Simulation summary

Within HSEsol, RaSrI4 in P21 is found to have a volume of 45 Å³ per atom.
Within HSEsol, Ba2SnBr3Cl3 in P31m is found to have an energy of formation of -2.1 eV per atom.
Au<sub>3</sub>Cs<sub>3</sub>P<sub>2</sub> in Cmce, orthorhombic was studied in DFT-HSE06, where its calculated least direct gap equals 1.81 eV.
FeLiNiO<sub>3</sub> in C2/m, monoclinic was studied in r²SCAN+U, where its net moment equals 0.0 μB per atom.
beta-Ag<sub>2</sub>CdI<sub>4</sub> in I-4, tetragonal was studied in DFT-PBE, where its net moment equals 0.0 μB per atom.
Within DFT-r2SCAN, Be<sub>4</sub>C in I4/mmm, tetragonal (no spin) is found to have a density of 2.17 g/cm³, a cohesive energy of 4.50 eV/atom and a states at Fermi level of 0.19 per eV per atom.
Ba<sub>3</sub>NSn in Pm-3m, cubic was studied in r²SCAN+rVV10, where its net moment equals 0.0 μB per atom.
Fe2OCl4 in C2/m was studied in r²SCAN+rVV10, where its density equals 2.50 g/cm³, its energy above competing phases equals 91 meV/atom and its cohesive energy equals 3.76 eV/atom.
AsNiSe in P2<sub>1</sub>3, cubic was studied in DFT-r2SCAN, where its shear modulus equals 61 GPa and its Young's modulus equals 155 GPa.
Within DFT-r2SCAN, Au<sub>5</sub>CsK<sub>2</sub> in P6<sub>3</sub>/mmc, hexagonal is found to have a volume of 26 Å³ per atom.
CaF<sub>6</sub>FeRb<sub>2</sub> in Immm, orthorhombic (start: r²SCAN) was studied in DFT (r²SCAN), where its band gap of the r2SCAN run from which G0W0 starts equals 1.15 eV.
La<sub>3</sub>O<sub>10</sub>Re<sub>2</sub> in C2/m, monoclinic was studied in DFT-PBE, where its energy of formation equals -2.6 eV per atom.
Within DFT-PBE, B<sub>2</sub>BeO<sub>4</sub> in Pmn2<sub>1</sub>, orthorhombic is found to have a net moment of 0.0 μB per atom.
Within DFT-r2SCAN, FePSe in P2<sub>1</sub>/c, monoclinic is found to have a volume of 14 Å³ per atom.
WSb2O6 in Fmm2 (gap: HSE06, wavelength: 589, thickness: 500) was studied in r²SCAN+D4 with independent particles and HSE06's gap, at long wavelengths, where its long-wave refractive index by independent particles equals 2.25 and its long-wave birefringence by independent particles equals 0.076. In experiments on WSb2O6 (tungstibite, P21212), the refractive index is 2.285 (single crystal, at 589 nm, least principal value).
Within DFT-r2SCAN, Cr<sub>2</sub>Mn<sub>2</sub>NiSe<sub>6</sub> in R3, rhombohedral is found to have a largest atomic moment of 4.24 μB, a magnetisation of 0.22 T and a lead of parallel spins over the best other order of -11 meV per magnetic atom.
I<sub>6</sub>KRe in P-1, triclinic was studied in r²SCAN+rVV10, where its volume equals 38 Å³ per atom.
Within DFT-HSE06, Br<sub>3</sub>RaRb in Pnma, orthorhombic is found to have a calculated band gap of 5.0 eV.
O<sub>6</sub>PaPb<sub>2</sub>Sc in R3, rhombohedral was studied in DFT-HSE06, where its calculated least direct gap equals 3.82 eV.
Within DFT-PBE, NiPd2 in I4/mcm is found to have a largest atomic moment of 0.90 μB, a magnetisation of 0.36 T, a size of the spin polarisation at Fermi level of 79 % and a lead of parallel spins over the best other order of 29 meV per magnetic atom.
Cs<sub>2</sub>F<sub>6</sub>GaTl in Fm-3m, cubic was studied in DFT-PBE, where its density equals 5.33 g/cm³, its energy above competing phases equals -28 meV/atom and its cohesive energy equals 3.89 eV/atom.
Cl<sub>5</sub>CuMo in C2/m, monoclinic was studied in r²SCAN+rVV10, where its volume equals 22 Å³ per atom.
BaWO4 in I41/amd was studied in DFT-HSE06, where its calculated least direct gap equals 6.12 eV.
Rb3BiCl6 in Fm-3m was studied in DFT-HSE06, where its calculated band gap equals 4.9 eV.
Within DFT-HSE06, K3AuO in Cmcm is found to have a calculated band gap of 1.6 eV.
Within r²SCAN+U, Fe<sub>2</sub>O<sub>5</sub>P in C2/c, monoclinic is found to have a largest altermagnetic splitting of 0.55 eV, a mean altermagnetic splitting of 0.192 eV and a lead of the best altermagnetic order over the best other of 25.5 meV per magnetic atom.
Cs<sub>2</sub>HgI<sub>6</sub>Pd in I4/mmm, tetragonal was studied in r²SCAN+rVV10, where its density equals 5.44 g/cm³ and its cohesive energy equals 2.47 eV/atom.
Within DFT-r2SCAN, AuNTh in I4<sub>1</sub>/amd, tetragonal is found to have a net moment of 0.0 μB per atom.
Within the Hubbard-I limit (on PBEsol, with multiplets scaled to measurement), EuTiO3Cl in C2/m is found to have a charge-transfer energy from the filled bands to the 4f shell of 3.2 eV and a valence of the lanthanide in the Hubbard-I limit of 3.
Within DFT-HSE06, BaCuO<sub>2</sub> in Cmcm, orthorhombic is found to have a calculated band gap of 3.1 eV.
Within DFT-HSE06, BiClTe in P3m1, trigonal is found to have a calculated band gap of 1.9 eV. In the lab, BiClTe (P63mc) shows a band gap of 0.77 eV (an absorption edge that doping may raise slightly, at 5 K, by infrared transmission, on thin flakes).
Within QSGW with the vertex, tetragonal BLiO<sub>2</sub> is found to have a band gap by QSGW with the vertex of 11.65 eV and a least direct gap by QSGW with the vertex of 11.72 eV. In the lab, BLiO2 (P21/c) shows an optical gap of 7.56 eV (vacuum-UV transmission cutoff).